Simulation summary

Cd$_8$S$_2$Te$_3$Se$_3$ (space group P1, #1) by SevenNet-l3i5 (machine-learned potential) => volume 31 Å³ per atom
CdPbSe2 (space group P4/mmm) by SCAN+rVV10 => volume 26 Å³ per atom
Hf$_4$C$_2$AsTe (space group P$\bar{6}$m2, #187) by r2SCAN+D3(BJ) => calculated band gap 0.0 eV
TaW3Si8 (space group Pmmm) by HSE12s => density of states within about 0.4 eV of the Fermi level 0.171 states/eV per atom
Ba3CaSe4 (space group Pm-3m) by OFR2 => volume 33 Å³ per atom
Cd2Sn2AsP3 (space group C2) by PBEsol => lowest optical phonon at the zone centre (negative if imaginary) 50.94 cm⁻¹
hexagonal perovskite BaNiO3, -3% uniaxial strain along [0001], other dimensions held by r2SCAN (remark: without LO-TO splitting) => top optical phonon 681 cm⁻¹
Sc3CuAl2 (space group P4/mmm) by SevenNet-l3i5 (machine-learned potential) => shear modulus (Hill average) 24.95 GPa, Young's modulus (Hill average) 68.09 GPa, elastic constant C11 115.3 GPa, elastic constant C12 61.42 GPa, elastic constant C13 78.90 GPa, elastic constant C33 87.10 GPa
BaCa$_2$Ta$_2$O$_8$ (space group R3m, #160) by r2SCAN => mean electron mass 0.47 electron masses
Cu$_2$ZnIn$_2$Se$_2$S$_3$ (space group Cm, #8) by r2SCAN => mean distance from S to its 4 nearest neighbours 2.393 Å, mean distance from Se to its 4 nearest neighbours 2.506 Å
1T-PtS$_2$, -1.5% (10$\bar{1}$0) biaxial strain by GFN1-xTB (tight binding) (remark: without LO-TO splitting) => top optical phonon 322 cm⁻¹ [measured: PtS2 (P-3m1): highest zone-centre phonon 343 cm⁻¹ (film, Raman)]
SrCaI$_4$ (space group P2/m, #10) by HISS+SOC => calculated smallest direct gap 4.798 eV
monoclinic Ba2MnH7 (space group Cm) by HSE06 => elastic Debye temperature 256.4 K
Na$_2$Li$_4$AcScP$_4$ (space group C2/m, #12) by r2SCAN+rVV10 (remark: doubtful: it includes the strain energy of another functional's geometry) => energy of formation -1.0 eV per atom
MgScS$_2$ (space group R$\bar{3}$m, #166) by BEEF-vdW => volume 18 Å³ per atom
TeAsF (space group P3m1) by LDA => lowest optical phonon at the zone centre (negative if imaginary) 73.31 cm⁻¹